## Ge3 O4 Se4 Si1 (P-4)
r2SCAN results
bulk modulus B: 35 GPa

## V2WRe (Fm-3m)
r2SCAN results
bulk modulus B: 284 GPa

## Bi1 Cs2 Rb1 Te3 (P213)
r2SCAN+rVV10 results
bulk modulus B: 10 GPa

## Ag1 Cu1 P4 (P21)
r2SCAN results
bulk modulus B: 82 GPa

## Cu6 Ga6 Mg1 (Immm)
r2SCAN results
bulk modulus B: 112 GPa

## Au4 Cu1 Sn1 (R3)
r2SCAN results
bulk modulus B: 131 GPa

## Co4 Fe1 Ga2 Sc1 (I41/amd)
PBEsol results
bulk modulus B: 189 GPa

## Ge1 Hf1 (Pnma)
r2SCAN results
bulk modulus B: 137 GPa

## Cu1 Ge2 O6 Pb1 (P21/c)
r2SCAN+U results
bulk modulus B: 109 GPa

## MoBO3 (R-3c)
PBEsol results
bulk modulus B: 195 GPa

## As2 Ir1 Si4 (Cm)
r2SCAN results
bulk modulus B: 123 GPa

## As2 Ru2 Sr1 (I4/mmm)
r2SCAN results
bulk modulus B: 84 GPa

## layered perovskite Sr2RuO4 (I4/mmm)
r2SCAN results
bulk modulus B: 147 GPa

## boron arsenide (P63mc)
r2SCAN results
bulk modulus B: 141 GPa
experiment: BAs (zinc blende, F-43m): bulk modulus 148 GPa

## Mo1 Se1 Te1 (Pm)
r2SCAN+rVV10 results
bulk modulus B: 41 GPa

## C14 Laves phase ScTc2 (P63/mmc)
r2SCAN results
bulk modulus B: 201 GPa

## Cs3As6P (P41)
r2SCAN+rVV10 results
bulk modulus B: 13 GPa

## Pd8 S1 Si1 (P-4)
PBEsol results
bulk modulus B: 185 GPa

## Hf1 Sb1 (P213)
r2SCAN results
bulk modulus B: 117 GPa

## Cs1 Hg1 Sb1 Te3 (Pmn21)
r2SCAN results
bulk modulus B: 11 GPa

## zinc metasilicate (R3c)
r2SCAN results
bulk modulus B: 263 GPa
experiment: ZnSiO3 (high-pressure P21/c clinopyroxene): bulk modulus 68 GPa (high-pressure phase, K0 referred to zero pressure)

## Cs1 Ge2 Si2 Te4 Ti4 (Cmmm)
r2SCAN results
bulk modulus B: 43 GPa

## Pb1 Ra1 (Cmcm)
r2SCAN results
bulk modulus B: 25 GPa

## CoFe4Te4 (Pmm2)
r2SCAN results
bulk modulus B: 37 GPa

## I2 La2 O2 Te3 (P-3m1)
r2SCAN+rVV10 results
bulk modulus B: 29 GPa

## Al4 Co2 O9 (P-3)
r2SCAN results
bulk modulus B: 264 GPa

## Al1 N2 O4 Si2 Y1 (C2/c)
r2SCAN results
bulk modulus B: 186 GPa

## Bi1 Sb3 (P21/m)
r2SCAN results
bulk modulus B: 31 GPa

## ZrBeGe (P63/mmc)
r2SCAN results
bulk modulus B: 137 GPa

## Ga4 Hf4 N4 S3 (P-3m1)
r2SCAN+rVV10 results
bulk modulus B: 120 GPa

## MgBeS2 (Pna21)
r2SCAN+rVV10 results
bulk modulus B: 77 GPa

## Dy1 Ir1 Ru2 Sc2 (P4/mmm)
r2SCAN results
bulk modulus B: 150 GPa